Computed values

Formula & Symmetry & System & Theory & Remark & Result & measured \\
\hline
KYLuF7 & Amm2 & - & DFT (r2SCAN) & - & mean separation ⟨d⟩ between lutetium and its 7 closest neighbors 2.184 Å & - \\
CsClF$_{6}$ & R-3, No. 148 & - & MS1 & - & formation energy from the elements -1.11 eV/atom & - \\
Fe$_{3}$Pt$_{6}$MnNi$_{2}$ intermetallic & C2/m, No. 12 & - & DFT (PBEsol) & not the ground state & mean atomic volume 13.4 Å³ per atom & - \\
Hg2SeTe & Pmmn & - & DFT (LDA) & doubtful & DOS within ~0.2 eV of E$_{F}$ 0.491 states/eV per atom & - \\
K2NiF4-type C2S & I4/mmm, No. 139 & +2% (100) biaxial strain & rigid-ion Morse (force field) & - & strain-induced change in total energy 6.063 meV per atom; half-trace of the in-plane stress tensor (compression negative) 4.329 GPa & - \\
Mo2Sn3Pb & Fmm2 & - & PET-OMat-S (machine-learned potential) & - & mean atomic volume 21.6 Å³ per atom & - \\
Li$_{2}$BaTe$_{2}$ (lithium barium telluride) & I4/mmm, No. 139 & - & SCAN+rVV10 & doubtful & m$_{e}$* 0.42 m_e & - \\
LaNiZnGe (lanthanum nickel zinc germanide) & R3m, No. 160 & - & DFT (r2SCAN) & - & density 7.071 g/cm³; mean NN distance 2.598 Å; cell length a 4.133 Å; c 15.99 Å; mean Ge-site bond distance (CN = 6) 2.513 Å & - \\
Ru$_{3}$Ni$_{2}$Al$_{5}$ intermetallic & P2/m, No. 10 & - & DFT (PBEsol) & - & bulk modulus B$_{0}$ 199 GPa & - \\
BeCd$_{4}$Se$_{3}$Te$_{2}$ & Imm2, No. 44 & - & MACE-MPA-0 (machine-learned potential) & - & shear modulus (VRH average) 15.61 GPa; VRH-averaged elastic modulus E 41.79 GPa; Poisson's ratio (Hill) 0.339; aggregate compressional wave velocity V$_{P}$ 3.471 km/s; v$_{t}$ (polycrystal) 1.713 km/s; elastic Debye temperature θ$_{D}$ 184.9 K & - \\
PdRh$_{2}$Pt intermetallic & I-4m2, No. 119 & - & DFT (r2SCAN) & - & formation energy from the elements 0.02 eV/atom & - \\
Ba2SrCl6 & P-62m & +4.5% shear strain between [1-100] and [0001] & DFT (r2SCAN) & without LO-TO splitting & maximum zone-center phonon frequency (no LO-TO splitting) 229 cm^-1 & - \\
B20 nickel monosilicide & - & +2.4% [001] uniaxial strain, lateral dimensions fixed & DFT (PBEsol) & without LO-TO splitting & maximum zone-center phonon frequency (no LO-TO splitting) 369 cm^-1 & NiSi (Pnma): highest zone-centre phonon 398 cm⁻¹ (film, Raman scattering at room temperature) \\
Ba2HgO2Cl2 & C2/m & - & DFT (r2SCAN) & - & low-frequency dielectric constant 10.2 & - \\
NaAuSe$_{2}$ (sodium gold selenide) & C2/m, No. 12 & - & DFT (PBEsol) & - & bulk modulus B$_{0}$ 34 GPa & - \\
PtO$_{2}$F$_{2}$ & P-1, No. 2 & - & LDA+U & - & m$_{e}$* 1.82 m_e & - \\
Cu2Ga2SeTe3 & C2 & -3.6% biaxial strain in the (001) plane & DFT (r2SCAN) & without LO-TO splitting & maximum zone-center phonon frequency (no LO-TO splitting) 239 cm^-1 & - \\
B2 nickel monoaluminide & Pm-3m, No. 221 & - & DFT (LDA) & - & mean atomic volume 11.4 Å³ per atom & volume 11.96 Å³/atom (diffraction) \\
MgAs$_{4}$O$_{8}$ & P-1, No. 2 & - & DFT (r2SCAN) & without LO-TO splitting & maximum zone-center phonon frequency (no LO-TO splitting) 740 cm^-1 & - \\
CaLa$_{2}$Li$_{3}$ intermetallic & P4/mmm, No. 123 & - & BEEF-vdW & - & mean atomic volume 29.8 Å³ per atom & - \\
In3P2As & I-4m2 & - & SCAN+rVV10 & - & formation energy from the elements -0.30 eV/atom & - \\
Na$_{2}$TiCrS$_{4}$ (sodium titanium chromium sulfide) & P2/m, No. 10 & - & mBEEF & doubtful: the cell isn't fully relaxed & formation energy from the elements -1.35 eV/atom & - \\
In$_{6}$GaP$_{4}$As$_{3}$ & R3m, No. 160 & - & DFT (PBEsol) & - & lowest zone-center optical phonon frequency (negative if imaginary) 27.57 cm^-1 & - \\
HfZr$_{2}$Au intermetallic & P4/mmm, No. 123 & - & DFT (PBEsol) & - & lowest zone-center optical phonon frequency (negative if imaginary) 73.07 cm^-1 & - \\